formula	symmetry	functional	result	experiment
Hf5MnRh4	P4/mmm	r2SCAN	unscreened plasma energy of free electrons 5.14 eV; least unscreened plasma energy over polarisations 3.03 eV; lowest plasmon 12.63 eV; plasmonic quality −ε1/ε2 at 633 nm 0.04; sunlight absorbed by an opaque piece 43 %; daylight through a 10 nm film 32 %	-
Y4Ni3Pd	Pm, #6	r2SCAN	elastic constant (C11) 106 GPa; elastic constant (C12) 87.4 GPa; elastic constant (C13) 54.0 GPa; elastic constant (C22) 106 GPa; elastic constant (C23) 82.5 GPa; elastic constant (C33) 99.8 GPa	-
Mg3WO6	R-3, #148	r2SCAN	electrons per atom (filled shells, W 5d) 3.0; band centre from the valence band top (filled shells, W 5d) -4.34 eV; electrons per atom (filled shells, O 2p) 5.2; band centre from the valence band top (filled shells, O 2p) -2.10 eV	-
Tl3LaO6	P21/m, #11	r2SCAN	distance to the next valence band 0.00 eV	-
RuPt	Pmmn, #59	r2SCAN	absorption of a small sphere in water (400 to 700 nm) 6.2 μm²/μm³; absorption of a small sphere in water (700 to 1350 nm) 1.3 μm²/μm³	-
FeNiGe4	I4/mcm, #140	r2SCAN	field gradient Vzz (Ge) 5.00 ×10²¹ V/m²; field gradient's asymmetry (Ge) 0.79; quadrupole coupling size (Ge) 23.7 MHz; highest NQR line (Ge) 3.74 MHz	-
platinum monoboride (PtB)	I4/mmm, #139	r2SCAN	permittivity at 633 nm (ε1) 11; permittivity at 633 nm (ε2) 14	-
C10H8HgI2N2S2	C2/c, #15	r2SCAN+rVV10	quadrupole coupling size (S) 41.7 MHz; highest NQR line (S) 22.9 MHz; field gradient Vzz (I) 62.0 ×10²¹ V/m²; field gradient's asymmetry (I) 0.03; quadrupole coupling size (I) 1032 MHz; highest NQR line (I) 309 MHz	-
UPt2Si2	C2/m, #12	r2SCAN	nearest neighbours (Si–Si) 2.35 Å; nearest neighbours (Pt–Si) 2.47 Å; nearest neighbours (U–Si) 3.04 Å	-
Tm2Ru3Ge5	Ibam, #72	r2SCAN	unscreened plasma energy of free electrons 1.60 eV; least unscreened plasma energy over polarisations 0.83 eV; lowest plasmon 18.70 eV; sunlight absorbed by an opaque piece 53 %; daylight through a 10 nm film 26 %; width of hyperbolic range 0.00 eV	-
V4Cr3Al	P4/mmm, #123	r2SCAN	mean Bader charge (V) 0.42 e; mean Bader charge (Cr) -0.48 e; mean Bader charge (Al) -0.21 e	-
Na3NpO4(OH)2·2H2O	P21/c	r2SCAN with spin–orbit coupling	r2SCAN gap with the coupling 1.44 eV	-
YPo	Fm-3m, #225	r2SCAN+rVV10	volume 31.3 Å³ per atom	volume = 30.53 Å³/atom (diffraction)
Ba3Pt2In3	Cmcm, #63	r2SCAN	unscreened plasma energy of free electrons 2.82 eV; least unscreened plasma energy over polarisations 1.89 eV; lowest plasmon 9.74 eV; plasmonic quality −ε1/ε2 at 633 nm 0.35; sunlight absorbed by an opaque piece 46 %; daylight through a 10 nm film 40 %	-
C10H12Br2O2	P-1, #2	HSE06	theoretical band gap 3.26 eV	-
zinc silicate-IV	-	r2SCAN shifted to the HSE06 gap	refractive index at 589 nm (along a) 1.76; refractive index at 589 nm (along b) 1.74; refractive index at 589 nm (along c) 1.75	Zn2SiO4 (willemite, R-3): refractive index = 1.694 (at 589 nm, in the basal plane), refractive index = 1.719 (single crystal, at 589 nm, along c)
Li7W5O16	P1, #1	r2SCAN+U	magnetic moment 0.00 μB per atom	-
LaSn4	Imma, #74	r2SCAN	mean Bader charge (La) 1.36 e; mean Bader charge (Sn) -0.34 e	-
Ti6MnCo5	Immm, #71	r2SCAN	mean Bader basin volume (Ti) 9.8 Å³; mean Bader basin volume (Mn) 16.4 Å³; mean Bader basin volume (Co) 16.7 Å³	-
La2ScIn	P4/mmm, #123	r2SCAN	nearest neighbours (La–La) 3.41 Å; nearest neighbours (Sc–In) 3.41 Å	-
Ti5Zn	Cmmm	r2SCAN	formation energy -0.07 eV per atom	-
Ba2SnVO6	I4/mmm	r2SCAN+U	electrons per atom (filled shells, V 3d) 2.9; band centre from the valence band top (filled shells, V 3d) -3.39 eV; electrons per atom (filled shells, O 2p) 5.1; band centre from the valence band top (filled shells, O 2p) -2.98 eV	-
La10Al4Ge11	C2/m, #12	r2SCAN	states at the Fermi level 0.43 per eV per atom	-
ZrRhAu2	P4/nmm, #129	r2SCAN	colour CIELAB (L*) 77; colour CIELAB (a*) -5; colour CIELAB (b*) -1; colour CIELAB (C*) 5	-